* SrMnSb2(1 0 1) surface (space group P4/nmm, #129), 4.1 Å thick layer: HSEsol (remark: not the ground state) calculated band gap 0.00 eV
* Co3NiGe8 (space group C2, #5), neutral germanium vacancy (VGe) (site 2 of 4), supercell size: 36 atoms: LDA density of states within about 0.4 eV of the Fermi level 0.463 states/eV per atom
* ScHfSn(1 0 0) surface (space group P4/nmm, #129), 10.5 Å thick layer: rev-vdW-DF2 (remark: doubtful: it includes the strain energy of another functional's geometry) surface energy 1.70 J/m2
* RbAu2PSe4(1 0 0) surface (space group I222, #23), 12.8 Å thick layer: LDA electron affinity 3.50 eV
* CrTiZrN3 (space group I4mm, #107): PBEsol density of states within about 0.4 eV of the Fermi level 0.383 states/eV per atom, spin polarisation near the Fermi level -6.50 %, largest spin moment on one atom 2.056 μB
* Ti2Co3Al2(11-20) surface (space group R3m, #160), 4.1 Å thick layer: r2SCAN (remark: doubtful) net magnetic moment 0.41 μB/atom
* CrP (space group I41md), (100) surface, 9.0 Å film: PBEsol (remark: doubtful) work function 4.79 eV
* Hg2Mo2O7 (space group P-1, #2), potassium dopant on a mercury site (KHg) (site 2 of 2), site fraction 1/8: DD-r2SCANH (remark: doubtful) calculated widest gap near the Fermi level 1.818 eV
* HfTe (space group P-6m2, #187): PBEsol density of states within about 0.4 eV of the Fermi level 0.188 states/eV per atom
* InGa2Te3, neutral tellurium vacancy (VTe) (site 2 of 6) in a sheet, supercell size: 36 atoms: PBEsol height between the outermost atoms 5.713 Å, mean outward shift of the defect site's first shell of neighbours -0.145 Å, largest shift of a host atom 0.759 Å
* Ag2Hg6BiSbO12 (space group R-3, #148): HSE06 calculated band gap 1.54 eV
* Ta3Mo5(1 0 0) surface (space group I4/mmm, #139), 9.0 Å thick layer: r2SCAN surface energy 2.95 J/m2
* Ir3PtGa4 (space group P4/mmm, #123), neutral gallium vacancy (VGa) (14-fold site), supercell size: 32 atoms: r2SCAN density of states within about 0.4 eV of the Fermi level 0.275 states/eV per atom
* SiS2, gallium dopant on a silicon site (GaSi) in a sheet, with 11.1% gallium: WC work function 6.29 eV
* Ag4Al3GaTe8 (space group P1, #1): PET-OMat-S (machine-learned potential) formation energy -0.30 eV/atom
* Rb2Cu2HfTe4 (space group C2/m): PBEsol formation energy -0.68 eV/atom
* Zr2PtPdAl2 (space group Amm2): r2SCAN+SOC density of states within about 0.4 eV of the Fermi level 0.586 states/eV per atom
* CrAu8Ag2(0 0 1) surface (space group P-1, #2), 7.6 Å thick layer: PBEsol (remark: not the ground state) mean distance to the nearest neighbour 2.752 Å, distance between the film's outermost nuclei 6.450 Å, shortest distance between two atoms 2.721 Å
* HfZr4Se7Te3 (space group P3m1, #156): optB88-vdW density of states within about 0.4 eV of the Fermi level 0.234 states/eV per atom
* In3Al2Sb5 (space group Imm2), (100) surface, 6.8 Å film: HSE06 mean distance to the nearest neighbour 2.721 Å, distance between the film's outermost nuclei 5.153 Å, shortest distance between two atoms 2.644 Å
* plumboselite (Pb3SeO5) (space group Cmc21): r2SCAN+rVV10 volume 17.8 Å³/atom; vs experiment: volume = 18.11 Å³/atom (diffraction)
* rhombohedral BiFeO3, chromium dopant on a bismuth site (CrBi), site fraction 1/8: PBEsol net spin moment of the cell 3 μB, largest spin moment on one atom 3.517 μB
* Ga5P2Sb3 (space group R3m, #160): r2SCAN calculated band gap 0.00 eV; vs experiment: GaP0.40Sb0.60 (alloy, zinc blende, F-43m): band gap = 1.04 eV (film, 300 K, spectroscopic ellipsometry)
* FeGa3 (space group P42/mnm, #136), gold dopant on a gallium site (AuGa) (2-fold site), with 8.33% gold: PBEsol+DMFT largest lasting moment of a d shell in the paramagnet 0.626 μB, largest instantaneous moment of a d shell 1.774 μB